Compound; Space group; System; Functional; Remark; Result; experimental value
orthorhombic CoLaC2; No. 38; -; DFT (r2SCAN); -; "DOS within ~0.2 eV of E_F 0.332 states/eV per atom; average band velocity magnitude at E_F 1.929 10⁵ m/s"; -
orthorhombic MnCaOS; No. 36; -; r2SCAN+rVV10; "not the ground state; doubtful"; electron band mass 1.30 m_e; -
tetragonal Ir6Ti2B; No. 123; Pd atom occupying an Ir lattice site (Pd_Ir) (13-fold site), 1-in-24 replacement; DFT (r2SCAN); -; DOS within ~0.4 eV of E_F 0.369 states/eV per atom; -
La3Zn2Al; P4/mmm; (110) surface, 13.0 Å film; r2SCAN+SOC; -; electron work function 3.03 eV; -
cubic IrRuTaSc; No. 216; Zr atom occupying a Ta lattice site (Zr_Ta), 1-in-8 replacement; DFT (r2SCAN); -; "a 6.374 Å; average distance from the dopant site to its 8 nearest neighbors 2.811 Å; relative change in mean atomic volume 0.737 %"; -
monoclinic Rh2SrAs2; No. 14; -; rev-vdW-DF2; -; DOS within ~0.4 eV of E_F 0.415 states/eV per atom; -
tetragonal RuNb8(101); No. 139; t_film = 9.2 Å; GAM; -; electron work function 3.58 eV; -
orthorhombic CuAgSrBaO4; No. 47; -; DFT (r2SCAN); -; volume per atom 15.0 Å³/atom; -
Nb3Ru; Fm-3m; neutral H interstitial, 32-atom cell, from the pure elements; hybrid DFT (HSE06); doubtful: it includes the strain energy of another functional's geometry; E_f -0.09 eV; -
monoclinic PdPtFe2; No. 10; Mo atom occupying a Fe lattice site (Mo_Fe) (site 1 of 3), 1-in-16 replacement; MVS; doubtful; "DOS within ~0.4 eV of E_F 0.634 states/eV per atom; spin polarisation near the Fermi level -48.99 %; net spin magnetic moment per cell 51.42 μB; highest spin moment of any atom 3.236 μB"; -
In3Al2P4As; C2; (100) surface, 18.2 Å film; mTASK; -; ionization energy 4.51 eV; -
monoclinic CoBaSO; No. 11; Cl atom occupying a S lattice site (Cl_S), 1-in-8 replacement; r2SCAN0; -; "calculated widest DOS gap near the Fermi level E_F 2.888 eV; calculated ε(lowest unoccupied) − ε(highest occupied) 2.888 eV; net spin magnetic moment per cell 1 μB; highest spin moment of any atom 2.539 μB"; undoped CoBaSO (Cmcm): band gap = 1.3 eV (single crystal, 295 K, optical conductivity from reflectance)
triclinic Mg2Ca7SN5; No. 1; middle dopant pair; hybrid DFT (HSE06); doubtful: the reference from which the result counts may be unsound; pair binding energy (negative = bound) 0.560 eV; -
orthorhombic Cu3Pd4Pt; No. 51; neutral Pt antisite on the Cu site (Pt_Cu) (site 1 of 3), 32-site supercell; DFT (r2SCAN); -; "average nearest-neighbor outward relaxation at the defect site 0.024 Å; maximum change in position of a host atom 0.049 Å"; -
tetragonal ZnCoHf4; No. 123; -; hybrid DFT (HSE06); -; calculated electronic band gap 0.00 eV; -
trigonal Al5GaAs4Sb2; No. 156; neutral As monovacancy (V_As) (site 3 of 4), supercell size: 48 atoms, reference: pure elements; MACE-MPA-0 (machine-learned potential); -; E_f 3.72 eV; -